{"compound": "vanadium monoselenide", "space_group": "P63/mmc, no. 194", "method": "DFT-PBE", "remark": "not the ground state", "volume [A^3/atom]": 17.9, "lab value": "volume = 16.59 Å³/atom (diffraction)"}
{"compound": "antifluorite Li2S", "space_group": "Fm-3m", "system": "-1.2% biaxial strain in the (111) plane", "method": "AM05", "average electron effective mass [m_0]": 0.40}
{"compound": "NbVCP", "space_group": "R3m, no. 160", "method": "MACE-MPA-0 (machine-learned potential)", "elastic modulus C44 [GPa]": 61.81, "ν_H": 0.319, "polycrystalline longitudinal sound velocity [km s⁻¹]": 6.807, "speed of sound (shear waves, polycrystal) [km s⁻¹]": 3.511, "θ_D from the mean sound velocity [K]": 502.8}
{"compound": "Hf3Be", "space_group": "P63/mmc", "method": "DFT-r2SCAN", "remark": "doubtful: it includes the strain energy of another functional's geometry", "formation energy per atom [eV atom⁻¹]": 0.15}
{"compound": "zinc telluride", "system": "under biaxial strain of +1.6% in the (001) plane, other dimensions fixed", "method": "DFT-r2SCAN", "strain energy E_s [meV per atom]": 4.988, "mean in-plane stress σ_∥ (positive = tensile) [GPa]": 1.621}
{"compound": "BeCuS2", "space_group": "P-4m2", "method": "DFT-PBEsol", "N(E) within ~0.2 eV of E_F [states/eV per atom]": 0.537, "avg. Fermi velocity v_F [10⁵ m/s]": 3.089, "Voigt–Reuss–Hill shear modulus [GPa]": 35.76, "polycrystalline Young's modulus (Hill) [GPa]": 95.23, "elastic modulus C11 [GPa]": 136.3, "elastic modulus C12 [GPa]": 56.01}
{"compound": "TiS2", "space_group": "I41/amd", "method": "DFT-PBEsol", "formation energy per atom [eV atom⁻¹]": -1.21, "lab value": "TiS2 (hexagonal, P-3m1): formation enthalpy = -407.1 kJ/mol (298 K)"}
{"compound": "ScLaP2", "space_group": "P4/mmm, no. 123", "method": "PET-OMAD-S (machine-learned potential)", "speed of sound (shear waves, polycrystal) [km s⁻¹]": 2.750, "θ_D from the mean sound velocity [K]": 321.7}
{"compound": "3C-SiC", "space_group": "F-43m", "method": "DFT (LDA)", "average electron effective mass [m_0]": 0.29, "lab value": "electron mass = 0.32 m_e (3C, conductivity)"}
{"compound": "K2MgF4", "space_group": "I4/mmm", "method": "DFT-PBEsol", "remark": "without LO-TO splitting", "top zone-centre optical mode [1/cm]": 488}
{"compound": "scandium monoselenide", "space_group": "P63/mmc, no. 194", "method": "DFT-PBEsol", "basal-plane resistivity due to electron-phonon scattering at room temperature [uOhm cm]": 40.46, "ρ_ph(300 K) along c [uOhm cm]": 27.55, "λ": 0.354, "electronic mean free path ℓ at room temperature [nm]": 4.677}
{"compound": "Cu2LiSi", "space_group": "Fm-3m, no. 225", "method": "DFT-r2SCAN", "N(E) within ~0.2 eV of E_F [states/eV per atom]": 0.214, "avg. Fermi velocity v_F [10⁵ m/s]": 11.04}
{"compound": "InCuPt2", "space_group": "P4/mmm, no. 123", "method": "DFT-r2SCAN", "formation energy per atom [eV atom⁻¹]": -0.43}
{"compound": "YKS2", "space_group": "R-3m, no. 166", "method": "DFT-PBEsol", "volume [A^3/atom]": 25.1, "lab value": "volume = 25.54 Å³/atom (293 K, diffraction)"}
{"compound": "L12 YPt3", "space_group": "Pm-3m", "method": "DFT-PBEsol", "N(E) within ~0.2 eV of E_F [states/eV per atom]": 0.712, "Voigt–Reuss–Hill shear modulus [GPa]": 87.57, "polycrystalline Young's modulus (Hill) [GPa]": 228.7, "elastic modulus C11 [GPa]": 283.6, "elastic modulus C12 [GPa]": 152.8, "elastic modulus C44 [GPa]": 106.5}
{"compound": "Mg2BaP2", "space_group": "P-3m1, no. 164", "method": "DFT-PBE", "theoretical minimum vertical band gap [eV]": 1.795}
{"compound": "ZrMoTiC", "space_group": "P63mc, no. 186", "method": "DFT-PBEsol", "volume [A^3/atom]": 14.9}
{"compound": "sodium chloride", "system": "under an applied pressure of 8 GPa", "method": "PET-OMat-S (machine-learned potential)", "remark": "doubtful", "average κ_L at room temperature [W/m·K]": 14.89, "average lattice thermal conductivity of the isotopically pure crystal at room temperature [W/m·K]": 15.23, "lab value": "NaCl (rock salt, Fm-3m) at ambient pressure: thermal conductivity = 6.3 W/(m K) (273 K, sample pressed at 8000 atm)"}
{"compound": "AlSb", "space_group": "F-43m", "system": "+0.75% uniaxial strain along [111]", "method": "HSE06@PBE", "theoretical electronic band gap [eV]": 1.70, "lab value": "unstrained AlSb (zincblende, F-43m): band gap = 1.6 eV (0 K)"}
{"compound": "Pb3MgS4", "space_group": "Pm-3m, no. 221", "method": "DFT-PBEsol", "speed of sound (shear waves, polycrystal) [km s⁻¹]": 2.274, "θ_D from the mean sound velocity [K]": 260.7}
{"compound": "Mo2Ta", "space_group": "I4/mmm, no. 139", "method": "DFT-r2SCAN", "volume [A^3/atom]": 16.3}
{"compound": "rock-salt calcium sulfide", "method": "AM05", "volume [A^3/atom]": 22.7, "lab value": "volume = 23.03 Å³/atom (diffraction)"}
{"compound": "TiWAlC", "space_group": "P-6m2", "method": "PET-OMAD-S (machine-learned potential)", "remark": "without LO-TO splitting", "top zone-centre optical mode [1/cm]": 693}
{"compound": "VTaN", "space_group": "P4/nmm, no. 129", "method": "DFT-PBEsol", "formation energy per atom [eV atom⁻¹]": -0.99}